DFT results

Ir3ReMo2 (Pmma, orthorhombic)
functional: r2SCAN
formation energy from the elements: -0.35 eV per atom

FeNaB2O5 (P-1, triclinic)
functional: r2SCAN
formation energy from the elements: -2.23 eV per atom

MgInF3 (Pm-3m)
functional: r²SCAN+rVV10
formation energy from the elements: -3.01 eV per atom

Ti31YC32 (Pm-3m, cubic)
functional: r2SCAN
formation energy from the elements: -0.93 eV per atom

Na4P2Se6 (C2/m, monoclinic)
functional: r²SCAN+rVV10
formation energy from the elements: -0.84 eV per atom

cubic pyrochlore Os2Ca2O7
functional: r²SCAN+U
formation energy from the elements: -1.98 eV per atom

Sc4Tl2N3 (P-3m1, trigonal)
functional: r2SCAN
formation energy from the elements: -1.47 eV per atom

PbZrO4 (Pc)
functional: r2SCAN
formation energy from the elements: -2.32 eV per atom

SnAgLa3S7 (P63, hexagonal)
functional: r²SCAN+rVV10
formation energy from the elements: -1.78 eV per atom

monoclinic zirconium dioxide
functional: r2SCAN
formation energy from the elements: -3.75 eV per atom
experiment: formation enthalpy = -1097.5 kJ/mol (baddeleyite, 298 K)

AcCaSi2 (Amm2, orthorhombic)
functional: r2SCAN
formation energy from the elements: -0.60 eV per atom

Ni5SiO7 (R3m, rhombohedral)
functional: r²SCAN+U
formation energy from the elements: -1.65 eV per atom

TlGa8Br8Cl7 (P1)
functional: rev-vdW-DF2
formation energy from the elements: -0.88 eV per atom

Al7RuNbSi15O48 (P1, triclinic)
functional: r²SCAN+rVV10
formation energy from the elements: -2.80 eV per atom

alpha-bismuth tetratitanate
functional: r2SCAN
formation energy from the elements: -2.76 eV per atom

Ag6Ge2SiS9 (Cc, monoclinic)
functional: r²SCAN+rVV10
formation energy from the elements: -0.35 eV per atom

Ta2HfN2Se2 (P-3m1, trigonal)
functional: r2SCAN
formation energy from the elements: -1.32 eV per atom

Bi2Se2S (Pnma)
functional: HSE06+D3
formation energy from the elements: -0.42 eV per atom

TiLi4Se4 (Pnma, orthorhombic)
functional: r²SCAN+rVV10
formation energy from the elements: -1.36 eV per atom

Nb2CSe2 (P3m1, trigonal)
functional: r²SCAN+rVV10
formation energy from the elements: -0.93 eV per atom

Th2Ni2In (Cmmm)
functional: r2SCAN
formation energy from the elements: -0.52 eV per atom

AlVB4 (Cmcm, orthorhombic)
functional: r2SCAN
formation energy from the elements: -0.41 eV per atom

zinc sulphate (ZnSO4) (Pnma, orthorhombic)
functional: r2SCAN
formation energy from the elements: -1.57 eV per atom
experiment: formation enthalpy = -983 kJ/mol, or -1.698 eV/atom (powder, standard thermochemical table)

VTaC (P3m1, trigonal)
functional: r2SCAN
formation energy from the elements: -0.58 eV per atom